Calculated properties

## D019 trititanium aluminide, pressure: 4.5 GPa
DFT (PBEsol) results
bulk modulus: 138 GPa
observed: Ti3Al (P63/mmc) at ambient pressure: bulk modulus 113 GPa